Benchmark for Cs2CaH4 (I4/mmm)

Lattice constant a
- calculated, hybrid DFT (HSE06): 4.607 Å
- calculated, DFT (r2SCAN): 4.59 Å
- lab: 4.597 Å (diffraction)

Lattice constant c
- calculated, hybrid DFT (HSE06): 15.55 Å
- calculated, DFT (r2SCAN): 15.53 Å
- lab: 15.528 Å (diffraction)